With PET-OMat-S (machine-learned potential), we obtain for Pt2GaAl2 [P3m1] (remark: without LO-TO splitting) a highest zone-center phonon frequency of 311 cm⁻¹.
Calculations on a sheet of InS with MACE-MPA-0 (machine-learned potential) (remark: without LO-TO splitting) yield a highest zone-center phonon frequency of 280 cm⁻¹.
With DFT-PBE, we obtain for Li4RuCo3O8 [R-3m, no. 166] a formation energy of -1.42 eV per atom.
Calculations on ordered CsO3I0.5Br0.5 [Cm, no. 8] with SevenNet-0 (machine-learned potential) yield a bulk modulus of 15 GPa.
Experimentally, unstrained HfO2 (monoclinic, P21/c) has a smallest direct gap of 5.61 eV (powder, 300 K, diffuse reflectance). With PBE0@PBE, we obtain for HfO2 [P42/nmc, no. 137] (uniaxial [001] strain of +2%) a theoretical smallest direct gap of 7.277 eV.
Calculations on ordered SnSe0.5Te0.5 [P21/m, no. 11] with DFT-HSE06 yield a theoretical band gap of 0.88 eV.
With DFT (LDA), we obtain for a two-dimensional structure of MoS2 (+2.4% equibiaxial in-plane strain) a lowest optical phonon at the zone centre (negative if imaginary) of 282.9 cm⁻¹.
As measured, BAs (F-43m) has a band gap of 1.82 eV (cubic (zinc blende), single crystal, 300 K, UV-visible absorption). With GW (G₀W₀@PBE), we obtain for zinc blende BAs a theoretical band gap of 1.83 eV.
Calculations on ordered PtPdGe0.5Si1.5 [Pm, no. 6] ((001) plane strained biaxially by +0.5%) with PET-OMAD-S (machine-learned potential) yield a volume of 15.1 Å³ per atom.
Calculations on TiCoPtCu [Pmmm, no. 47] with DFT-PBEsol yield a volume of 12.7 Å³ per atom.
With HSE06@PBE, we obtain for Sn5MgO6 [P4mm] (at 4 GPa) a theoretical smallest direct gap of 1.949 eV.
With PBE+D3(BJ), we obtain for trigonal Se [P3221, no. 154] (under uniaxial strain of -4.5% in the [1-100] direction, other dimensions fixed) a lowest optical phonon at the zone centre (negative if imaginary) of 131.1 cm⁻¹.